Calculated properties

| compound | symmetry | case | theory | result | experiment |
|---|---|---|---|---|---|
| RaN2 | C2/c | - | r2SCAN | magnetic moment per atom 0.00 μ_B/atom | - |
| CeGd2Pt2 | R-3 | - | r2SCAN | volume per atom 25.2 Å³ per atom | - |
| Cu2CdGeS4 | Cmc21 | - | r2SCAN | volume per atom 19.8 Å³ per atom | Cu2CdGeS4 (Pmn21): volume 19.85 Å³/atom (diffraction) |
| cinnabar-type mercuric oxide | - | - | r²SCAN+rVV10 | volumetric mass density 11.21 g/cm³; E_hull (compound itself excluded from the hull) -413 meV per atom; atomisation energy per atom 2.24 eV per atom | density 11.14 g/cm³ (trigonal); HgO (Pnma): cohesive energy 400 kJ/mol (heats of formation) |
| K4Nb4V2O17 | P-3m1 | - | r²SCAN+rVV10 | modulus of rigidity 53 GPa; modulus of elasticity 130 GPa | - |
| Cs4SnTe3 | R3m | - | r²SCAN+rVV10 | computed band gap 1.65 eV | - |
| Nd(OH)3 | P63/m | no spin | r²SCAN+rVV10 | volumetric mass density 4.92 g/cm³ | Nd(OH)3 (hexagonal, P63/m): density 4920 kg/m³ |
| Ti2MoB6 | P6/mmm | - | PBE | magnetic moment per atom 0.00 μ_B/atom | - |
| Ba3Al5 | R-3m | - | r2SCAN | computed band gap 0.00 eV | - |
| Li2GeN2 | P-3m1 | - | HSE06 | volume per atom 8.4 Å³ per atom | - |
| ThTiN3 | Pbam | - | HSE06 | computed band gap 1.18 eV | - |
| MnFeO2 | P4/mmm | - | r²SCAN+U | maximum local moment m_max 4.21 μB; volume magnetization μ0M 0.00 T; E(lowest non-FM order) − E(FM) -59 meV per magnetic atom | - |